Computed values

| Compound | Space group | lab value | Theory | Remark | Result |
|---|---|---|---|---|---|
| Sc-Zn-Bi compound Sc₅Zn₂Bi | #140 | - | r2SCAN | - | permittivity at 633 nm (ε1) -2.2; permittivity at 633 nm (ε2) 11 |
| Cr-Rh-Pd compound Cr₂Rh₉Pd | #123 | - | r2SCAN | - | plasma frequency 6.13 eV; rms Fermi velocity 4.72 ×10⁵ m/s; resistivity times mean free path 6.61 ×10⁻¹⁶ Ω m²; lowest plasma frequency 5.19 eV; highest plasma frequency 6.56 eV; resistivity times mean free path along best axis 5.89 ×10⁻¹⁶ Ω m² |
| RbGeTe₃ | #2 | - | r2SCAN+rVV10 | - | volume 37 Å³/atom |
| Fe-Al compound FeAl | #11 | FeAl (Pm-3m): volume 12.32 Å³/atom (diffraction) | r2SCAN | - | volume 13 Å³/atom |
| Rb₂K₃AuP₂ (rubidium potassium gold phosphide) | #194 | - | r2SCAN+rVV10 | - | electron density of states mass 0.33 m_e; effective density of conduction states at 300 K 4.8e+18 per cm³; distance to the next conduction band 0.53 eV; hole mass 1.9 m_e; hole density of states mass 4.4 m_e; effective density of valence states at 300 K 2.3e+20 per cm³ |
| AgAl₅Te₈ (silver aluminum telluride) | #5 | - | r2SCAN with spin–orbit coupling | - | r2SCAN gap with the coupling 1.07 eV |
| Lu-Pt-Ga compound LuPtGa | #62 | - | r2SCAN | - | states at Fermi level with spin-orbit coupling 0.43 per eV per atom |
| YAuOSe | P4/nmm | - | HSE06 | - | calculated least direct gap 1.30 eV; calculated band gap with spin-orbit coupling 1.22 eV; calculated least direct gap with spin-orbit coupling 1.22 eV |
| Ag-Au-Ga compound Ag₂Au₇Ga₂ | #71 | - | r2SCAN | - | reflectance (450 nm) 62 %; reflectance (550 nm) 75 %; reflectance (633 nm) 80 %; reflectance (650 nm) 80 % |
| CaAgSe₂O₈ | #12 | - | r2SCAN | - | mean spins with what they induce (Ag) 1 μB |
| Ca₃BiTe (calcium bismuth telluride) | #64 | - | r2SCAN+rVV10 shifted to the HSE06 gap | - | calculated onset above band gap 0.35 eV; onset of direct absorption at 10 per μm 1.22 eV; direct absorption at 589 nm 10 per μm; efficiency of an ideal solar cell 0.5 μm thick by direct absorption 14.9 % |
| La2Pd6Ga | P-3m1 | - | r2SCAN | - | energy of formation -0.9 eV/atom |
| KMg₄As₃ (potassium magnesium arsenide) | #166 | - | r2SCAN+rVV10 | - | electrons per atom (filled shells, K 3p) 6.0; band centre from the valence band top (filled shells, K 3p) -13.72 eV; electrons per atom (filled shells, As 4s) 1.8; band centre from the valence band top (filled shells, As 4s) -9.99 eV; electrons per atom (filled shells, As 4p) 5.0; band centre from the valence band top (filled shells, As 4p) -1.83 eV |
| Cs3PrTm2Se6 | C2/m | - | r2SCAN+rVV10 | 4f levels left out | calculated least direct gap 2.49 eV |
| C21H14ClFO2 | P-1 | - | r2SCAN with spin–orbit coupling | - | r2SCAN gap with the coupling 2.46 eV |
| MnNiRuGe | F-43m | - | r2SCAN | - | electrons per atom (filled shells, Mn 3d) 5.6; band centre from the Fermi level (filled shells, Mn 3d) -3.06 eV; electrons per atom (filled shells, Ni 3d) 8.8; band centre from the Fermi level (filled shells, Ni 3d) -2.91 eV; electrons per atom (filled shells, Ru 4d) 7.6; band centre from the Fermi level (filled shells, Ru 4d) -2.99 eV |
| Th3PuO8 | R-3m | - | r2SCAN | - | magnetisation 0.27 T |
| Ni-Cu compound Ni₃Cu | #187 | - | r2SCAN | - | states at the Fermi level 0.79 per eV per atom |
| LaNiRh | Imma | - | r2SCAN | - | electrons per atom (filled shells, La 5d) 2.4; band centre from the Fermi level (filled shells, La 5d) -2.80 eV; electrons per atom (filled shells, La 4f) 0.3; band centre from the Fermi level (filled shells, La 4f) -1.96 eV; electrons per atom (filled shells, Ni 3d) 8.8; band centre from the Fermi level (filled shells, Ni 3d) -1.72 eV |
| V3Pd2Pt3 | Immm | - | r2SCAN | - | largest spin moment within a sphere 1.70 μB |
| UB2 | P6/mmm | - | r2SCAN | - | elastic constant (C11) 451 GPa; elastic constant (C12) 43.2 GPa; elastic constant (C13) 98.8 GPa; elastic constant (C33) 464 GPa; elastic constant (C44) 251 GPa |
| Ca-Ag-In compound CaAgIn | #189 | - | r2SCAN | - | colour CIELAB (L*) 85; colour CIELAB (a*) 0.00; colour CIELAB (b*) 10; colour CIELAB (C*) 10 |
| BaCo(CO3)2 | P-1 | - | r2SCAN+U | - | bulk modulus 79 GPa |
| YWN₃ (yttrium tungsten nitride) | #15 | - | r2SCAN | - | field gradient Vzz (W) 17.4 ×10²¹ V/m²; field gradient's asymmetry (W) 0.44 |